Simulation summary

HSEsol predicts that FeMnSSe in R3m has a net magnetic moment μ of 1.2 μB/atom.
r2SCAN0+D4 gives NaNdS₂ in R3̄m ((0001)-plane biaxial strain: -0.5%) a net magnetic moment μ of 0.8 μB/atom.
DFT (PBEsol) predicts that ZrMoN₂ in P6̄m2 ((0001)-plane biaxial strain: +1%, cell clamped out of plane) has an average nearest-neighbor distance ⟨d_NN⟩ of 2.193 angstrom, a minimum first-shell distance around Zr of 2.303 angstrom and a maximum first-shell Zr–neighbour separation r_max of 2.303 angstrom.
DFT (PBEsol) predicts that TiNbCu₃ in I4mm ((001)-plane biaxial strain: +1%) has a strain component in the direction normal to (001) of -1.331 %.
HSE06 hybrid DFT gives TaVSe₅ in I4mm a theoretical bandgap energy of 0.0 eV.
HSEsol gives In₃PAs₂ in P3m1 (ordered, space group P3m1, 17% unlike pairs) a theoretical smallest valence-to-conduction band gap at the same k-point of 0.612 eV. Experimentally, In3PAs2 (alloy, F-43m) has a band gap of 0.7 eV (0 K, transmission edge and photoluminescence).
PET-OMat-S (machine-learned potential) predicts that a sheet of Ga₂TeSe (uniaxially strained by +2% along a shortest lattice vector) has a lowest optical phonon frequency at Γ (imaginary shown as negative) of 46.82 cm-1.
PET-OMat-S (machine-learned potential) gives fcc In a c11 of 26.90 GPa, a c12 of 38.53 GPa and a c44 of 21.21 GPa.
PET-MAD-S 1.6 (machine-learned potential) predicts that Pt₂Pd₂GeSi₃ in Pm has a volume per atom of 15 Å3/atom.
rSCAN predicts that RuIrCuAl in P4mm has a volume per atom of 13 Å3/atom.
r2SCAN meta-GGA gives BaSrZr₂O₆ in P4/mmm (remark: doubtful) a hole effective mass m_h* harmonically averaged over directions of 1.301 m₀.
DFT (PBEsol) predicts that Mg3SnO4 in Cm (remark: doubtful) has an electron effective mass m* of 1.23 m₀.